Calculated properties

Compound & Symmetry & Case & Functional & Volume per atom [Å³ per atom] & experiment \\
\hline
rock-salt LaSb & Fm$\bar{3}$m & at p = 1 GPa & AM05 & 33.1 & LaSb (Fm-3m) at ambient pressure: volume = 34.35 Å³/atom (diffraction) \\
As & Pm-3m & - & r2SCAN & 19.7 & As (R-3m): volume = 21.30 Å³/atom (4 K, diffraction) \\